* Cu3AlIn2O6 (C2/m): DFT-PBEsol bulk modulus 149 GPa
* fcc gold: DFT-r2SCAN DOS near E_F (about ±0.2 eV) 0.270 states/eV per atom, mean carrier speed at the Fermi energy 14.26 10⁵ m/s, arithmetic mean of the Voigt and Reuss shear moduli 18.36 GPa, polycrystalline Young's modulus (Hill) 52.99 GPa, c11 168.9 GPa, c12 147.2 GPa [observed: shear modulus 29 GPa, Young's modulus 80 GPa, C11 186 GPa (fcc), C12 157 GPa (fcc, single crystal, 298 K)]
* ScPt (R-3m): DFT (LDA) V/N 16.8 A^3/atom [observed: ScPt (Pm-3m): volume 17.45 Å³/atom (diffraction)]
* InGa2AlAs4 (P-4m2): PET-OMAD-S (machine-learned potential) directionally averaged lattice thermal conductivity κ_L at 300 K 14.21 W/(m·K), lattice thermal conductivity perpendicular to the c axis at 300 K 16.18 W/(m·K), phonon thermal conductivity along the c-axis at 300 K 10.28 W/(m·K), average lattice thermal conductivity of the isotopically pure crystal at 300 K 14.31 W/(m·K)
* barium carbonate (BaCO3) (R3m), +3% [0001] uniaxial strain: GW (G0W0@PBE) theoretical E_g (direct) 7.093 eV
* InGaN2 (R3m): DFT-PBEsol mass density 6.604 g/cc, mean nearest-neighbour distance 1.992 angstrom, unit-cell edge length a 3.347 angstrom, unit-cell parameter c 16.53 angstrom, mean distance d_avg of the 4 nearest atoms from the Ga site 1.998 angstrom
* TiRuAl2 (F-43m): WC direction-averaged hole mass m_h (harmonic mean) 0.610 m₀
* rutile SnO2 (P42/mnm), -1% biaxial strain in the (001) plane: rigid-ion Morse (force field) V/N 11.8 A^3/atom [observed: unstrained SnO2 (P42/mnm): volume 11.92 Å³/atom (diffraction)]
* CsCl-type YAu: DFT-PBEsol DOS near E_F (about ±0.2 eV) 0.607 states/eV per atom, mean carrier speed at the Fermi energy 6.030 10⁵ m/s, isotropically averaged Drude plasma energy 5.374 eV, orientationally averaged ρλ figure of merit 11.81 10⁻¹⁶ Ω m²
* 2H-SiC (P63mc): DFT-PBEsol V/N 10.3 A^3/atom [observed: volume 10.34 Å³/atom (diffraction)]
* NiAgRh2 (I4/mmm): PET-OMat-S (machine-learned potential) c44 84.42 GPa, isotropic Poisson ratio (VRH) 0.343, longitudinal sound velocity v_l (polycrystalline) 4.832 km s⁻¹, polycrystalline transverse sound velocity 2.365 km s⁻¹, Θ_D (elastic) 326.5 K
* tantalum carbide (TaC) (P-6m2), keeping the TaN lattice: SCAN DOS near E_F (about ±0.2 eV) 0.678 states/eV per atom, mean carrier speed at the Fermi energy 4.404 10⁵ m/s